Calculated properties

At the LDA level, Sr3MnN3 (Cmcm, No. 63) (remark: doubtful: it includes the strain energy of another functional's geometry) shows a formation energy of -1.21 eV/atom. According to BEEF-vdW, Sc4IrPt2Zn (R-3m) has a formation energy of -0.97 eV/atom. At the SevenNet-l3i5 (machine-learned potential) level, InAl3As3Sb (Amm2, No. 38) shows a formation energy of -0.34 eV/atom. According to GAM, C3Se8 (P-1) (remark: doubtful: it includes the strain energy of another functional's geometry) has a formation energy of 0.35 eV/atom. At the HSE06 level, Cu2GaAlO2Se2 (C2, No. 5) (remark: doubtful: it includes the strain energy of another functional's geometry) shows a formation energy of -1.10 eV/atom. At the PBEsol level, Co2NiGa (P4/mmm, No. 123) shows a formation energy of -0.15 eV/atom. According to BLYP, RhPtCuAl6 (P4mm, No. 99) (remark: doubtful: it includes the strain energy of another functional's geometry) has a formation energy of -0.55 eV/atom. According to LDA, Fe7Pd (I4/mmm, No. 139) has a formation energy of 0.10 eV/atom. At the SCAN+rVV10 level, Ba2IrZnO6 (Fm-3m, No. 225) shows a formation energy of -2.07 eV/atom. At the SevenNet-l3i5+D3(BJ) (machine-learned potential) level, CdSbO2F (P21/m) shows a formation energy of -1.60 eV/atom. According to AM05, U2NiHgSn2 (P-6m2, No. 187) (remark: doubtful: it includes the strain energy of another functional's geometry) has a formation energy of 0.03 eV/atom. At the PBEsol level, Zr3Pd4Sb4 (I-42m, No. 121) shows a formation energy of -0.77 eV/atom. According to rev-vdW-DF2, HfTi4S10 (P-3m1, No. 164) has a formation energy of -1.51 eV/atom. At the RPA@r2SCAN level, KVN2 (Fd-3m, No. 227) shows a formation energy of -0.62 eV/atom. At the LDA level, Ag6ZnGa (P4/mmm, No. 123) shows a formation energy of -0.03 eV/atom. At the optB86b-vdW level, CdHg3Sn2Si2P8 (C2, No. 5) (remark: doubtful: it includes the strain energy of another functional's geometry) shows a formation energy of 0.01 eV/atom. At the r2SCAN+rVV10 level, Ca2RuPtO6 (C2/m, No. 12) (remark: doubtful: it includes the strain energy of another functional's geometry) shows a formation energy of -2.01 eV/atom. At the PBEsol level, RhCu5 (C2/m, No. 12) shows a formation energy of 0.03 eV/atom. According to HSE06, carbon disulfide (P-3m1, No. 164) (remark: doubtful: it includes the strain energy of another functional's geometry) has a formation energy of 1.67 eV/atom. At the r²SCAN level, Cd2Hg2S3Se (Pm, No. 6) shows a formation energy of -0.49 eV/atom. At the PET-OMAD-S (machine-learned potential) level, BaNbAs2 (R-3m, No. 166) shows a formation energy of -0.70 eV/atom. According to vdW-DF, Mg5Zn2Se3Te4 (R3m) (remark: doubtful: it includes the strain energy of another functional's geometry) has a formation energy of -0.97 eV/atom. At the r²SCAN level, MnBBiO (Pmc21, No. 26) (remark: doubtful: it includes the strain energy of another functional's geometry) shows a formation energy of -0.55 eV/atom. At the r²SCAN level, NaBrF (I4/mmm, No. 139) shows a formation energy of -1.91 eV/atom. According to HSE06, HfPd (P4/nmm, No. 129) has a formation energy of -0.73 eV/atom. In the lab, HfPd (Cmcm) shows a formation enthalpy of -134.8 kJ/mol (high-temperature mixing calorimetry at 1400 K). At the BEEF-vdW level, MgCoMn2B (P4/mmm) shows a formation energy of -0.02 eV/atom. According to SG4, Pd5AuSn3 (P63/mcm, No. 193) (remark: doubtful: it includes the strain energy of another functional's geometry) has a formation energy of -0.54 eV/atom. According to PBEsol, SrHOBr (P63mc, No. 186) has a formation energy of -2.11 eV/atom. According to PBEsol, Sc3IrO6 (R-3, No. 148) has a formation energy of -2.86 eV/atom. At the SCAN level, La3SnO2 (I4/mmm, No. 139) (remark: doubtful: it includes the strain energy of another functional's geometry) shows a formation energy of -2.47 eV/atom. According to r2SCAN+D3(BJ), AlPSnS (P3m1, No. 156) has a formation energy of -0.48 eV/atom. According to PET-OMat-S (machine-learned potential), ScHfTi2N4 (P2/m) has a formation energy of -1.85 eV/atom.